{"formula": "orthorhombic AgSb₄Sn₅", "sg": "Fmmm", "case": "In at the Sn position (next to 1 Ag and 5 Sb), 1 in every 15 substituted", "xc": "r2SCAN", "DOS within ~0.4 eV of EF [states/eV per atom]": 0.451}
{"formula": "monoclinic BK₃P₂", "sg": "C2/c", "case": "neutral Ar interstitial defect, 24-atom supercell, referenced to the pure elements", "xc": "LDA", "remark": "doubtful: it includes the strain energy of another functional's geometry", "defect formation energy [eV]": 0.6}
{"formula": "trigonal La₂LuO₉Y₃", "sg": "P3m1", "case": "neutral vacancy on the O sublattice (site 5 of 9), 45-atom supercell", "xc": "DD-RSH-CAM", "computed largest Eg near the Fermi energy [eV]": 3.576, "computed energy separation between the highest filled and lowest empty states [eV]": 2.760}
{"formula": "Zr4Au4AlGa3", "sg": "P-43m", "xc": "r2SCAN+D3(BJ)-ATM", "conduction-band effective mass [m0]": 0.44}
{"formula": "tetragonal ordered ZrIn₀.₅Al₀.₅", "sg": "P4/mmm", "case": "(110) face, film 6.5 angstroms in thickness", "xc": "HSE06", "DOS within ~0.2 eV of EF [states/eV per atom]": 0.660}
{"formula": "hexagonal Ag₄Al₆Ca", "sg": "P6̄m2", "case": "Cd at the Ag position (9-fold site), 1 in every 12 substituted", "xc": "r2SCAN", "DOS within ~0.4 eV of EF [states/eV per atom]": 0.282}
{"formula": "Fe2Zr3Si4", "case": "(010) film, about 8 Å thick (on the ordered crystal's own axes)", "xc": "r2SCAN", "DOS within ~0.2 eV of EF [states/eV per atom]": 0.497, "spin polarisation of the electronic states near the Fermi level [%]": -8.62, "highest spin moment of any atom [Bohr magnetons]": 2.650}
{"formula": "tetragonal MgPSn", "sg": "P4/nmm", "case": "(100) face, film 8.8 angstroms in thickness", "xc": "PBEsol", "remark": "doubtful", "DOS within ~0.2 eV of EF [states/eV per atom]": 0.299}
{"formula": "trigonal Ba₃Cu₂Mg₂Sb₄", "sg": "P3̄m1", "xc": "TM", "computed energy separation between the highest filled and lowest empty states [eV]": 0.169}
{"formula": "trigonal C₂CsPtRb", "sg": "P3m1", "case": "(112̄0) face, film 5.5 angstroms in thickness", "xc": "rev-vdW-DF2", "remark": "doubtful: it includes the strain energy of another functional's geometry", "specific surface energy [J m⁻²]": 0.3}
{"formula": "orthorhombic SSeW", "sg": "Pnnm", "lab value": "SSeW (alloy, P63/mmc): optical gap = 1.77 eV (1 layer, micro-photoluminescence peak)", "xc": "HSE06+D3", "computed direct band gap [eV]": 1.923}
{"formula": "monoclinic As₅Ga₄In₂Sb", "sg": "Pm", "case": "neutral As antisite on the Ga site (site 2 of 4), 24-atom supercell, referenced to the pure elements", "xc": "PET-OMat-S (machine-learned potential)", "defect formation energy [eV]": 1.6}
{"formula": "tetragonal Ga₄Ir₅Ru", "sg": "P4/mmm", "case": "(110) face, film 8.0 angstroms in thickness", "xc": "r2SCAN+SOC", "computed bandgap [eV]": 0.0}
{"formula": "YAu3Ga2", "sg": "C2/m", "case": "(100) surface, 15.2 Å film", "xc": "HSE06", "remark": "doubtful", "DOS within ~0.2 eV of EF [states/eV per atom]": 0.300}
{"formula": "YScPd", "sg": "P31m", "case": "neutral Sc vacancy, 27-atom cell, from the pure elements", "xc": "MACE-MPA-0 (machine-learned potential)", "defect formation energy [eV]": 1.3}
{"formula": "orthorhombic Cs₂S₄Zn₃", "sg": "Ibam", "case": "neutral vacancy on the Cs sublattice, 36-atom supercell, referenced to the pure elements", "xc": "r2SCAN+D4", "remark": "doubtful: it includes the strain energy of another functional's geometry", "defect formation energy [eV]": 3.9}
{"formula": "monoclinic CN₆Ti₇", "sg": "C2/m", "case": "neutral vacancy on the Ti sublattice (site 3 of 4), 42-atom supercell", "xc": "r2SCAN+rVV10", "DOS within ~0.4 eV of EF [states/eV per atom]": 0.317}
{"formula": "rhombohedral LaSe₂Tl", "sg": "R3̄m", "case": "neutral vacancy on the La sublattice, 28-atom supercell", "xc": "r2SCAN", "average outward breathing displacement of the defect's nearest neighbours [Å]": 0.303, "largest host-atom relaxation distance [Å]": 0.305}
{"formula": "tetragonal Be₂N₂Sr", "sg": "I4/mcm", "xc": "HSE12", "computed bandgap [eV]": 3.4}
{"formula": "hexagonal InPt₂Tb", "sg": "P6₃/mmc", "xc": "HISS", "magnetization M [μB/atom]": 1.6}
{"formula": "Au4Al", "sg": "I4/m", "xc": "HISS", "DOS within ~0.4 eV of EF [states/eV per atom]": 0.222}
{"formula": "La2Cu3Ge", "sg": "Fmmm", "case": "neutral Ge vacancy, 36-atom cell", "xc": "LDA", "DOS within ~0.4 eV of EF [states/eV per atom]": 0.711}
{"formula": "trigonal C₆Hf₂Nb₃Ta", "sg": "P3̄m1", "case": "neutral vacancy on the Nb sublattice (site 1 of 2), 36-atom supercell, referenced to the pure elements", "xc": "r2SCAN+SOC", "remark": "doubtful: it includes the strain energy of another functional's geometry", "defect formation energy [eV]": 5.9}
{"formula": "monoclinic In₇NP₆", "sg": "Cm", "case": "Si at the In position (site 3 of 7), 1 in every 21 substituted", "xc": "r2SCAN+SOC", "remark": "doubtful: it includes the strain energy of another functional's geometry", "substitution energy [eV]": 0.8}
{"formula": "monoclinic CdGa₄O₇", "sg": "C2/c", "case": "Hg at the Ga position (site 2 of 2), 1 in every 8 substituted", "xc": "GW (G0W0@r2SCAN)", "remark": "doubtful", "computed largest Eg near the Fermi energy [eV]": 1.655}
{"formula": "tetragonal barium chromate", "sg": "I4₁/amd", "case": "(100) face, film 11.7 angstroms in thickness", "xc": "vdW-DF3-opt2", "ionization potential [eV]": 7.0}
{"formula": "rhombohedral Al₁₅IrPd₁₆", "sg": "R3", "xc": "SCAN+rVV10", "DOS within ~0.4 eV of EF [states/eV per atom]": 0.358}
{"formula": "Ba2AuInO4", "sg": "P4/mmm", "case": "neutral Au vacancy, 32-atom cell", "xc": "r2SCAN+rVV10", "remark": "doubtful: the moment doesn't fit the electron count, so bands are partly filled on this k-mesh", "total spin magnetic moment of the cell [Bohr magnetons]": 0.778, "highest spin moment of any atom [Bohr magnetons]": 0.161}
{"formula": "ilmenite-type MgSnO3", "sg": "R-3", "lab value": "MgSnO3 (phase not stated): optical gap = 3.38 eV (film, direct allowed, spray-deposited from 1:1 Mg:Sn solution, annealed at 500 C, Tauc plot)", "xc": "r2SCAN0", "computed bandgap [eV]": 5.8}
{"formula": "LiScI4", "sg": "C2/m", "case": "sheet, 1 layer", "xc": "MS2", "electron affinity [eV]": 4.4}
{"formula": "rhombohedral AlC₃RuTi₅", "sg": "R3m", "xc": "r2SCAN+rVV10", "DOS within ~0.4 eV of EF [states/eV per atom]": 0.440}
{"formula": "orthorhombic Nb₁₄PtSn", "sg": "Cmmm", "xc": "PBEsol", "formation energy per atom [eV/atom]": -0.1}